Calculated properties

Task: estimate the HSE12 result for Ir₃Sn₂Pb (R32).
Answer: electronic DOS in a window of about ±0.4 eV centered on the Fermi energy 0.303 states/eV per atom

Q: What does mTASK give for ScGe2TaO8 (I-4m2) (remark: doubtful)?
A: The directional harmonic mean hole mass ⟨1/mh*⟩⁻¹ is 3.128 m_e.

Task: estimate the HISS result for Ta₂CrMn (P4/mmm).
Answer: lowest optical phonon frequency at Γ (imaginary shown as negative) -210.8 cm^-1

Task: estimate the r²SCAN+D3(BJ) result for white phosphorus (P1̄).
Answer: atomic volume 25.8 Å3/atom
Measurements on it find a volume of 26.47 Å³/atom (158 K, diffraction).